First-principles data

Compound & Space group & Case & Functional & Remark & Result & experimental value \\
\hline
ZnAl2O4 spinel & Fd-3m & - & DFT-LDA & - & average electron effective mass 0.35 m_e & - \\
AgLi6BiO6 & R-3m & - & mBJ & - & average electron effective mass 0.55 m_e & - \\
Be-Ni-Co compound Be$_{2}$NiCo & Fm$\bar{3}$m, No. 225 & - & GGA-PBEsol & - & lowest Γ-point phonon frequency excluding acoustic modes (imaginary reported as negative) 289.2 1/cm & - \\
L12 Pd$_{3}$Au & - & (110) in-plane biaxial strain of -2% & r²SCAN & - & lowest Γ-point phonon frequency excluding acoustic modes (imaginary reported as negative) 119.0 1/cm & - \\
half-Heusler ZrNiSn & F-43m & +1% biaxial strain in the (001) plane & PET-MAD-S 1.6 (machine-learned potential) & - & lowest Γ-point phonon frequency excluding acoustic modes (imaginary reported as negative) 186.4 1/cm & - \\
lead hafnium tin oxide (Pb$_{2}$HfSnO$_{6}$) & Pmm2, No. 25 & (001) in-plane biaxial strain of +3.6% & HSE06@PBE & - & theoretical bandgap 3.41 eV & - \\
HfZrO4 & Cmmm & +1.6% uniaxial strain along [001] & GGA-PBE & - & theoretical minimum vertical band gap 3.733 eV & - \\
zirconium telluride (ZrTe$_{2}$) & P$\bar{3}$m1, No. 164 & (0001) in-plane biaxial strain of +2% & DFT-LDA & - & volume 29.0 Å³/atom & - \\
magnesium beryllium oxide (MgBeO$_{2}$) & P3m1, No. 156 & - & GGA-PBEsol & doubtful & reciprocal of the direction-averaged inverse hole effective mass 1.264 m_e & - \\
CoPd & Imma & - & PET-OMat-S (machine-learned potential) & - & energy per atom referenced to the R$\bar{3}$m atomic arrangement -12.89 meV/atom & - \\
wurtzite GaSb & P6$_{3}$mc, No. 186 & - & revPBE & - & Hill shear modulus 28.06 GPa; Young's modulus E in the Hill approximation 68.81 GPa; elastic constant C$_{11}$ 80.66 GPa; elastic constant C$_{12}$ 24.10 GPa; elastic constant C$_{13}$ 17.94 GPa; elastic constant C$_{33}$ 95.99 GPa & GaSb (phase not stated): shear modulus = 34.2 GPa (isotropic average); GaSb (sphalerite, F-43m): Young's modulus = 76 GPa \\
InAs & P63/mmc & - & r²SCAN & - & ΔH$_{f}$ -0.11 eV atom⁻¹ & InAs (F-43m): formation enthalpy = -58.6 kJ/mol (298 K) \\
Y-Cu-Zn compound YCuZn & Imm2, No. 44 & - & PET-OMat-S (machine-learned potential) & - & Hill shear modulus 19.57 GPa; Young's modulus E in the Hill approximation 53.67 GPa; ν (Hill average) 0.371; aggregate compressional wave velocity V$_{P}$ 3.874 km/s; shear sound speed (polycrystalline) 1.754 km/s; θ$_{D}$ from the mean sound velocity 220.8 K & - \\
hexagonal MoP & - & +2.4% equibiaxial strain in (0001), other strain components zero & GGA-PBE & - & near-Fermi-level density of states (DOS, window half-width ≈ 0.2 eV) 0.468 states/eV per atom; average Fermi velocity 5.372 10⁵ m/s; total energy per atom referenced to zero strain 22.13 meV/atom; mean biaxial stress (tension positive) 9.909 GPa & - \\
Co-Ag-Al compound CoAg$_{2}$Al$_{3}$ & P3m1, No. 156 & FM state & GGA-PBEsol & - & a-axis lattice constant 2.842 Å; c-axis length 12.88 Å; theoretical density 6.554 g/cm^3; average distance from each atom to its closest neighbor 2.633 Å & - \\
Ga2AlBN4 & Pmm2 & - & DFT-LDA & - & reciprocal of the direction-averaged inverse hole effective mass 1.453 m_e & - \\
tantalum molybdenum chromium nitride (Ta$_{3}$Mo$_{2}$CrN$_{6}$) & P3m1, No. 156 & - & MACE-MPA-0 (machine-learned potential) & - & compression modulus 367 GPa & - \\
α-GeTe & R3m & -2.4% biaxial strain in the (0001) plane, other dimensions held & HSE & doubtful: the step to a band edge, which was taken from another method's bands, may not hold here & theoretical bandgap 0.21 eV & unstrained GeTe (R3m): optical gap = 0.5 eV \\
HfSSe & P$\bar{3}$m1, No. 164 & P$\bar{3}$m1 configuration, 38% heteroatomic pairs & DFT-LDA & doubtful: it includes the strain energy of another functional's geometry & energy relative to the P3m1 ordering with 25% unlike pairs -0.051 meV/atom & - \\
Ta-Nb-Al compound TaNbAl$_{6}$ & C2/m, No. 12 & - & PW91 & doubtful: it includes the strain energy of another functional's geometry & ΔH$_{f}$ -0.37 eV atom⁻¹ & - \\
zinc-blende InP & - & - & SevenNet-0 (machine-learned potential) & - & volume 26.4 Å³/atom & volume = 25.03 Å³/atom (diffraction) \\
gallium aluminum oxide (GaAlO$_{3}$) & R3m, No. 160 & (11$\bar{2}$0) in-plane biaxial strain of -1.6% & GGA-PBEsol & - & volume 9.4 Å³/atom & - \\
TaPBr & P-6m2 & - & DFT-LDA & - & volume 18.7 Å³/atom & - \\
wurtzite GaN & - & - & MACE-MPA-0 (machine-learned potential) & - & volume 11.7 Å³/atom & volume = 11.52 Å³/atom (diffraction) \\